compound, space group, system, method, remark, calculated band gap [eV], experiment
GaAlBAs3, P3m1, -, GGA-PBE, -, 0.00, -
SrTiO3, P63/mmc, -, PBEsol0, "doubtful: differences from other cells or methods may come from unequal k-meshes, smearings or other settings", 4.03, "SrTiO3 (perovskite, Pm-3m): band gap 3.3 eV"
ZnGa2S4 (zinc gallium sulfide), P-42m, -, HSE06@PBE, -, 3.15, -
TaTiO4, Cmmm, same cell size and shape as TaNbO4, revPBE, -, 0.00, -
NaCaSb, P4/nmm, -, LDA, -, 0.91, -
SnS2 (stannic sulfide), Fd-3m, under uniaxial strain of -1.6% in the [111] direction, GGA-PBEsol, -, 0.99, "unstrained SnS2 (P-3m1): band gap 2.2 eV (298 K, direct)"
Cu2NiSn, Fm-3m, -, TPSS, -, 0.00, -
HfZr3Se8, I-42m, -, HSEsol, -, 1.18, -